Comparing methods with experiment: direct gap

### rock-salt CaSe (Fm-3m)
| source | value | notes |
|---|---|---|
| mBJ | 3.66 eV | calculated |
| r²SCAN | 3.46 eV | calculated |
| LDA | 2.75 eV | calculated |
| GW (G₀W₀@PBEsol) | 4.50 eV | calculated |
| GW (G₀W₀@LDA) | 4.39 eV | calculated |
| measured | 4.9 eV | smallest direct gap |

### gamma-InSe (R3m)
| source | value | notes |
|---|---|---|
| HSE06 | 1.15 eV | calculated |
| r²SCAN | 0.89 eV | calculated |
| GW (G₀W₀@r2SCAN) | 1.42 eV | calculated |
| GW (G₀W₀@HSE06) | 1.48 eV | calculated |
| GW (G₀W₀@PBEsol) | 1.05 eV | calculated |
| measured | 1.35 eV | smallest direct gap, rhombohedral |

### orthorhombic Cu2ZnSiSe4
| source | value | notes |
|---|---|---|
| LDA | 0.53 eV | calculated |
| mBJ | 1.30 eV | calculated |
| GGA-PBEsol | 0.48 eV | calculated |
| HSE06 | 1.68 eV | calculated |
| GGA-PBE | 0.37 eV | calculated |
| measured | 2.35 eV | smallest direct gap, wurtz-stannite, 300 K |

### epsilon-FeSi (P213)
| source | value | notes |
|---|---|---|
| mBJ | 0.39 eV | calculated |
| GGA-PBEsol | 0.15 eV | calculated |
| GW (G₀W₀@PBEsol) | 0.27 eV | calculated |
| PBE0 | 1.97 eV | calculated |
| HSE06 | 1.52 eV | calculated |
| measured | 0.07 eV | smallest direct gap, cubic FeSi (B20), single crystal, 7 K, spectroscopic ellipsometry |
| measured | 0.08 eV | smallest direct gap, single crystal, 4.2 K, infrared reflectivity and THz spectroscopy |